BiLi6KO6 (No. 166) by GGA-PBEsol -> lowest optical phonon at the zone centre (negative if imaginary) 78.78 cm⁻¹, mean lattice thermal conductivity at 300 K 6.064 W/(m K), lattice thermal conductivity across the c axis at 300 K 6.153 W/(m K), lattice thermal conductivity along the c axis at 300 K 5.888 W/(m K), mean lattice thermal conductivity at 300 K with a single isotope of each element 6.137 W/(m K)
Sr2Sb2O7 (Imma), -2.4% biaxial strain in the (001) plane, other dimensions held by GGA-PBEsol -> computed band gap 1.96 eV [observed: Sr2Sb2O7 (Imma): optical gap 4.3 eV (from a Tauc plot, at an unstated temperature, by diffuse reflectance, on a powder)]
MgScY2 (No. 99) by PET-OMat-S (machine-learned potential) (remark: without LO-TO splitting) -> top optical phonon 223 cm⁻¹
Au3HfS4 (No. 215) by HISS -> bulk modulus 29 GPa
AuBa2O3 (No. 71) by MACE-MPA-0 (machine-learned potential) -> lowest optical phonon at the zone centre (negative if imaginary) 56.21 cm⁻¹
ThNa2BrCl5 (No. 8) by HSE06+D3(BJ) -> shear modulus (Hill average) 7.20 GPa, Young's modulus (Hill average) 18.51 GPa, highest zone-centre vibration of the computed cell 290.3 cm⁻¹, energy of mixing from Na2ThBr6 and Na2ThCl6 in the P-31m structure 1.654 meV/atom, Poisson's ratio (Hill average) 0.285
LiBC (P-6m2) by PBEsol+D3(BJ) -> density of states within about 0.2 eV of the Fermi level 0.046 states/eV per atom
Cd2GeSiSb4 (I-4) by PET-MAD-S 1.6 (machine-learned potential) -> lowest optical phonon at the zone centre (negative if imaginary) 42.51 cm⁻¹, mean lattice thermal conductivity at 300 K 7.198 W/(m K), lattice thermal conductivity across the c axis at 300 K 7.430 W/(m K), lattice thermal conductivity along the c axis at 300 K 6.733 W/(m K), mean lattice thermal conductivity at 300 K with a single isotope of each element 7.309 W/(m K)
Al3Pd2Co (No. 164) by PET-OMAD-S (machine-learned potential) -> volume 13.2 Å³ per atom
ZnCdMg2O4 (No. 166), +2% uniaxial strain along [0001] by GGA-PBEsol -> energy relative to the unstrained cell 2.974 meV/atom, uniaxial stress, positive in tension 4.961 GPa
Zn3MgCsSb3 (No. 25), on the lattice of CsMgZn3As3 by r²SCAN -> lowest optical phonon at the zone centre (negative if imaginary) -36.74 cm⁻¹
GaIrCu2 (No. 123) by r²SCAN -> lowest optical phonon at the zone centre (negative if imaginary) 133.8 cm⁻¹
BiAuCsRb (No. 40) by HSE -> bulk modulus 13 GPa
HfTiPb2O6 (No. 99) by MACE-MPA-0 (machine-learned potential) (remark: without LO-TO splitting) -> top optical phonon 776 cm⁻¹
Sr2CP2ClBr (No. 8) by HSE -> density 3.035 g/cm³, mean distance to the nearest neighbour 2.398 Å, lattice constant a 8.868 Å, lattice constant b 5.302 Å, lattice constant c 8.795 Å, β of the conventional cell 105.3 °
Sn2NbSr2BaO9 (No. 156) by SCAN (remark: doubtful: a missing or small moment may come from starting with too little spin, or none) -> computed band gap 0.00 eV
ZrTe (No. 129), +2.4% biaxial strain in the (001) plane, other dimensions held by vdW-DF3-opt1 -> energy relative to the unstrained cell 18.21 meV/atom, mean in-plane stress, positive in tension 4.870 GPa
MgBe3S2Se2 (No. 160) by DD-r2SCANH -> computed band gap 3.55 eV
KClF2 (No. 166) by r2SCAN+D4 -> volume 22.6 Å³ per atom
GaCu2Ti (No. 225) by GGA-PBEsol -> resistivity at 300 K 19.2 μΩ cm
Pt8Mn (No. 139), +4.5% shear strain between [100] and [001] by MACE-MPA-0 (machine-learned potential) -> energy relative to the unstrained cell 8.919 meV/atom, shear stress 4.122 GPa
In3AlP2Sb2 (Cm) by B3PW91 -> computed band gap 1.15 eV
Ni2PtCoFe2 (No. 99), -2.4% biaxial strain in the (110) plane by HISS (remark: doubtful: it relaxed to a cell whose proportions differ from the given one's by over 8%) -> density of states within about 0.2 eV of the Fermi level 0.264 states/eV per atom, spin polarisation near the Fermi level -20.84 %, largest spin moment on one atom 3.422 μB, energy relative to the unstrained cell -33.26 meV/atom, mean in-plane stress, positive in tension -4.312 GPa
InYS2 (No. 166) by DFT-LDA -> hole mass (harmonic mean over directions) 0.255 m_e